Simulation summary

[WC] KLiO(001) surface [Cmce, orthorhombic], 12.8 Å thin film: E_vac − E_VBM = 3.8 eV
[HSE06+D3(BJ)] SnTiNb2S8 [C2, monoclinic], sheet, N = 2 layers: E_vac − E_VBM = 6.3 eV
[HSE] Cu3O2F2(010) surface [P21/c, monoclinic], 9.0 Å thin film: E_vac − E_VBM = 7.0 eV
[HSE03] NiGeO3(11-20) surface [R-3, rhombohedral], 4.9 Å thin film: E_vac − E_VBM = 7.6 eV
[HSE] InSb2S4F, magnesium substituting for antimony (MgSb) (5-fold site) in a sheet, 1 out of 8 (remark: doubtful): E_vac − E_VBM = 6.1 eV
[GGA-PBEsol] Ca2CdBi2(100) surface [Cmc21, orthorhombic], 9.5 Å thin film: E_vac − E_VBM = 3.9 eV
[HISS] AgZnGaS3(010) surface [Cm, monoclinic], 5.7 Å thin film: E_vac − E_VBM = 6.9 eV
[rVV10] Th2S2SeH2 [R-3m, rhombohedral], sheet, number of layers: 1: E_vac − E_VBM = 7.3 eV
[GGA-PBEsol] KNCO(11-20) surface [R3m, rhombohedral], 12.5 Å thin film: E_vac − E_VBM = 5.6 eV
[GGA-PBEsol] H3OBr, sheet (remark: doubtful): E_vac − E_VBM = 7.7 eV
[r2SCAN+SOC] WMoAl2N4(11-20) surface [P3m1, trigonal], 6.0 Å thin film: E_vac − E_VBM = 4.1 eV
[HSE] Sc2InN3 [P4/nmm], (100) surface, 9.6 Å film: E_vac − E_VBM = 4.0 eV
[DFT-LDA] ordered TlCl0.6Br0.4(010) surface [C2/m, monoclinic], 4.4 Å thin film: E_vac − E_VBM = 5.8 eV
[r2SCAN+rVV10] ZrRhAs(110) surface [F-43m, cubic], 4.3 Å thin film: E_vac − E_VBM = 3.9 eV
[GGA-PBEsol] In2GaNSb2(11-20) surface [P3m1, trigonal], 6.2 Å thin film: E_vac − E_VBM = 4.6 eV
[r²SCAN] RbAuSe [Cmcm], (100) surface, 10.1 Å film: E_vac − E_VBM = 4.3 eV
[DFT-LDA] ZrSe2 [P63mc, hexagonal], sheet, N = 3 layers (remark: doubtful): E_vac − E_VBM = 5.7 eV [experimental value: ZrSe2 (P-3m1): ionisation energy = 6.12 eV (single crystal, (001) face, photoemission)]
[r²SCAN] ordered MoSe0.5Te1.5 [P2/m, monoclinic], sheet, N = 4 layers: E_vac − E_VBM = 5.0 eV
[HSE06@PBE] KCNS, (010) film, thickness: approx. 13 Å: E_vac − E_VBM = 6.6 eV
[HSE] Bi3AsS3(010) surface [P21/m, monoclinic], 10.3 Å thin film: E_vac − E_VBM = 4.9 eV
[r²SCAN] vacancy-ordered double perovskite Cs2TeCl6(111) surface, 18.1 Å thin film: E_vac − E_VBM = 6.2 eV
[HSE] Cs4CrTe4(110) surface [I-42m, tetragonal], 10.6 Å thin film (remark: doubtful: the step to a band edge, which was taken from another method's bands, may not hold here): E_vac − E_VBM = 4.1 eV
[GGA-PBEsol] KCdAs [P4/nmm], (100) surface, 9.0 Å film: E_vac − E_VBM = 3.2 eV
[TASK] ZrPt2S2Se4 [Cm, monoclinic], sheet, N = 2 layers (remark: doubtful): E_vac − E_VBM = 5.9 eV
[HSE06+D3] ZrSe2I2 [C2/m, monoclinic], sheet, number of layers: 1: E_vac − E_VBM = 6.4 eV
[GGA-PBEsol] ZrSi2O6(001) surface [C2/c, monoclinic], 10.2 Å thin film: E_vac − E_VBM = 6.7 eV
[HSE] La2OS2, (010) film, about 8 Å thick (on the ordered crystal's own axes), with Te for the outermost S: E_vac − E_VBM = 4.7 eV
[r²SCAN] PtO2(001) surface [Pa-3, cubic], 7.4 Å thin film: E_vac − E_VBM = 6.7 eV
[r²SCAN] Ca2HfPbO6(010) surface [P21/c, monoclinic], 5.8 Å thin film: E_vac − E_VBM = 5.8 eV
[HISS] Y2SSeH2(11-20) surface [P-3m1, trigonal], 9.4 Å thin film: E_vac − E_VBM = 5.7 eV
[r²SCAN] YBiO3 [R-3], (0001) surface, 9.8 Å film: E_vac − E_VBM = 6.4 eV
[HSE] BaLaNO(100) surface [Pca21, orthorhombic], 7.4 Å thin film: E_vac − E_VBM = 2.5 eV